Formula  Space group  Case  Method  Remark  Result  experimental value
CoAg2Cu  P-6m2, #187  (0001)-plane biaxial strain: +0.5%  WC  -  electronic DOS in a window of about ±0.2 eV centered on the Fermi energy 0.792 states/eV per atom; average v_F 4.095 10⁵ m/s; spin polarisation in the vicinity of the Fermi level -60.87 %; largest on-site spin moment 1.901 μB  -
LuF3  P-3m1  -1.2% biaxial strain in the (0001) plane  PBE  -  lattice constant a 3.826 angstrom; lattice parameter c 4.261 angstrom; volumetric mass density 7.131 g/cm3; average distance from each atom to its closest neighbor 2.196 angstrom; shortest F–X distance (X in the first shell) 2.130 angstrom; longest F bond length in the first coordination shell 2.413 angstrom  unstrained LuF3 (Pnma): density 8.44 g/cm³
Fe2AsCl  -  two-dimensional (2D) nanosheet, -1.6% uniaxial strain along the shortest lattice vector  PBE  -  magnetization M 1.16 Bohr magnetons per atom  -
Ge3Si  P-4m2, #115  uniaxial ε_[001] = +2%, ε_⊥ = 0  PBE  -  lowest zone-center optical phonon frequency (negative if imaginary) 83.92 cm-1  -
IrPtAl2  P4/mmm  +3% biaxial strain in the (001) plane  PBE  doubtful  average v_F 6.992 10⁵ m/s  -
MgZnO2  P3m1, #156  under 16 GPa  PBEsol  -  lowest zone-center optical phonon frequency (negative if imaginary) 200.3 cm-1; mean electronic dielectric constant ε_∞ 3.758  -
Mg2ZrO4  Fd-3m, #227  -  MACE-MPA-0 (machine-learned potential)  -  v_L (polycrystal) 7.029 km s⁻¹; polycrystalline shear wave velocity 3.604 km s⁻¹; Debye temperature Θ_D from the average sound velocity 527.3 K  -
Sc2Ti2O7  C2/m, #12  -0.75% [100] uniaxial strain  PBEsol  -  strain energy 0.437 meV per atom; uniaxial stress (tension positive) -1.357 GPa  -
Cd4Se3Te  P3m1  -1.5% uniaxial strain along [0001]  bond-order (force field)  -  lowest zone-center optical phonon frequency (negative if imaginary) 37.91 cm-1  -
Ag3Zn  Pm-3m, #221  -  WC  -  ν_H 0.364; v_L (polycrystal) 4.067 km s⁻¹; polycrystalline shear wave velocity 1.881 km s⁻¹; Debye temperature Θ_D from the average sound velocity 249.9 K  -
MnFePtNi  Pmmm, #47  (100)-plane biaxial strain: +2%  PBEsol  not the ground state  electronic DOS in a window of about ±0.2 eV centered on the Fermi energy 1.176 states/eV per atom; spin polarisation in the vicinity of the Fermi level 20.40 %; largest on-site spin moment 2.720 μB; strain energy 7.052 meV per atom; average of the two in-plane principal stresses (tension taken as positive) 4.207 GPa  -
KBiSn2O6  Amm2, #38  -  r2SCAN  -  effective mass of electrons 0.33 m_0  -
BiSbTe3  -  two-dimensional (2D) nanosheet, strained +3% along both in-plane axes  HSE06@PBE  doubtful  ionization potential (IP) 5.42 eV  -
SrGaGeH  P3m1  -  PBE  -  volume 19.7 Å3/atom  -
MoReS4  -  two-dimensional (2D) nanosheet  PBEsol  -  electronic DOS in a window of about ±0.2 eV centered on the Fermi energy 0.506 states/eV per atom  -
VTaO4  Cmmm, #65  (100)-plane biaxial strain: -0.5%  PBE  -  volume 11.2 Å3/atom  -
WSSe  -  two-dimensional (2D) nanosheet, strained -0.8% along both in-plane axes  PBEsol  doubtful  electron affinity χ 3.98 eV  -
Ga6AlN3As4  R3m, #160  (0001)-plane biaxial strain: +1%  PBEsol  -  volume 17.8 Å3/atom  -
Li6F5Br  P2/m, #10  under 6 GPa  PBE  -  effective mass of electrons 0.81 m_0  -
Hf3P2S3  P-62m, #189  -4.5% (0001) biaxial strain, out-of-plane dimension fixed  PBEsol  -  electronic DOS in a window of about ±0.2 eV centered on the Fermi energy 0.183 states/eV per atom  -
aluminium antimonide  Pa-3, #205  -  LAK  -  hole eff. mass (directional harmonic avg.) 0.116 m_0  AlSb (F-43m): hole mass 0.4 m_e
Mg2Zn3O5  R3m, #160  -1% [0001] uniaxial strain  mBJ  -  theoretical VBM–CBM gap 3.11 eV  Zn0.6Mg0.4O (alloy, wurtzite, P63mc): optical gap 4.35 eV (film, 298 K, approximate, excitonic absorption edge, barrier layers, optical transmittance)
YScInN3  Cm, #8  [001], [010] shear strain component = +1.5%  mBJ  -  theoretical VBM–CBM gap 1.90 eV  -
Mo2S3Se  P3m1, #156  +1.5% [1-100] uniaxial strain  PBE+D3(BJ)  -  theoretical VBM–CBM gap 0.67 eV  Mo2S3Se (alloy, P63/mmc): optical gap 1.79 eV (1 layer, photoluminescence)